When lithium chromium molybdenum oxide (Li4Cr3MoO8) (R-3m) is calculated with hybrid DFT (HSE06), the volume is 9.0 Å³ per atom.

Experimentally, NiCr2O4 (I41/amd) has a volume of 10.07 Å³/atom (diffraction). We ran r2SCAN+U on NiCr2O4 (nickel chromite) (P2/m) and found that its volume is 10.1 Å³ per atom.

When RuSc (Pm-3m) is measured, the volume is 16.43 Å³/atom (diffraction). We ran DFT (PBE) on CsCl-type RuSc and found that its volume is 16.6 Å³ per atom.

We ran PBE+U on inverse spinel nickel ferrite (Imma) and found that its volume is 10.8 Å³ per atom.

We ran DFT (r2SCAN) on AsCrS (P21/c) and found that its volume is 17.9 Å³ per atom.

We ran DFT (r2SCAN) on strontium silver arsenide (SrAg4As2) (R-3m) and found that its volume is 21.0 Å³ per atom.

We ran r2SCAN+rVV10 on Y2FeBr2 (P21/m) and found that its volume is 26.8 Å³ per atom.

We ran DFT (r2SCAN) on BLaNPt (P4/nmm) and found that its volume is 14.5 Å³ per atom.

When strontium cobalt manganese oxide (Sr2CoMnO6) (I4/mmm) is calculated with r2SCAN+U, the volume is 11.4 Å³ per atom.

In experiments on CdPo (F-43m), the volume is 37.01 Å³/atom (diffraction). We ran DFT (r2SCAN) on CdPo (cadmium polonide) (F-43m) and found that its volume is 38.5 Å³ per atom.

In the lab, K2SnAs2S6 (P-3) shows a volume of 25.59 Å³/atom (293 K, diffraction). When K2SnAs2S6 (P-3) is calculated with r2SCAN+rVV10, the volume is 25.2 Å³ per atom.

We ran DFT (r2SCAN) on BaFFeO2 (Pma2) and found that its volume is 13.3 Å³ per atom.

When Li5Pt2H12 (R-3m) is calculated with DFT (r2SCAN), the volume is 10.5 Å³ per atom.

We ran DFT (PBE) on Cs2TeO3 (cesium tellurite) (P63) and found that its volume is 28.1 Å³ per atom.

When Bi2CHgTi2 (P63/mmc) is calculated with DFT (r2SCAN), the volume is 21.5 Å³ per atom.

We ran DFT (PBE) on CaNiAl2 intermetallic (Cmcm) and found that its volume is 18.8 Å³ per atom.

When Co3O4 (Fd-3m) is measured, the volume is 9.43 Å³/atom (301 K, diffraction). We ran r2SCAN+U+rVV10 on Co3O4 (cobalt(II,III) oxide) (C2/m) and found that its volume is 10.3 Å³ per atom.

When titanium cobalt germanide (Ti3Co4Ge3) (Imm2) (nonmagnetic calculation) is calculated with DFT (r2SCAN), the volume is 13.5 Å³ per atom.

When AsCa2H (R-3m) is calculated with DFT (PBE), the volume is 23.2 Å³ per atom.

We ran optB86b-vdW on HIPbS (C2/m) and found that its volume is 25.7 Å³ per atom.

When NaScTi2O6 (P21/m) (no spin) is calculated with DFT (r2SCAN), the volume is 10.4 Å³ per atom.

Measurements on BaGe2S5 (Fd-3m) find a volume of 25.84 Å³/atom (diffraction). When BaGe2S5 (P31m) is calculated with r2SCAN+rVV10, the volume is 24.1 Å³ per atom.

When thallium platinum sulfide (Tl2Pt3S4) (Fmmm) is calculated with DFT (r2SCAN), the volume is 23.2 Å³ per atom.

When thallium titanium oxide (Tl2TiO3) (Pnma) is calculated with r2SCAN+rVV10, the volume is 18.6 Å³ per atom.

We ran r2SCAN+U on Ba8Ge3Mn13O40 (P-1) and found that its volume is 12.8 Å³ per atom.

When Li5PSe (R3m) is calculated with DFT (r2SCAN), the volume is 15.4 Å³ per atom.

Experimentally, CoCs2O4Si (Cmc21) has a volume of 18.46 Å³/atom (diffraction). When CoCs2O4Si (I-4) is calculated with DFT (PBE), the volume is 17.5 Å³ per atom.

We ran DFT (PBEsol) on LaRh2Si2 (I4/mmm) and found that its volume is 17.1 Å³ per atom.

We ran DFT (r2SCAN) on Ge4Ir9La3Si2 (P-62m) and found that its volume is 17.4 Å³ per atom.

We ran DFT (r2SCAN) on lithium lutetium niobium oxide (LiLu2NbO6) (R3) and found that its volume is 12.6 Å³ per atom.

When GdSTe (Cmce) is calculated with DFT (PBE), the volume is 27.9 Å³ per atom.

When Cu3STaTe3 (R3m) is calculated with DFT (r2SCAN), the volume is 25.1 Å³ per atom.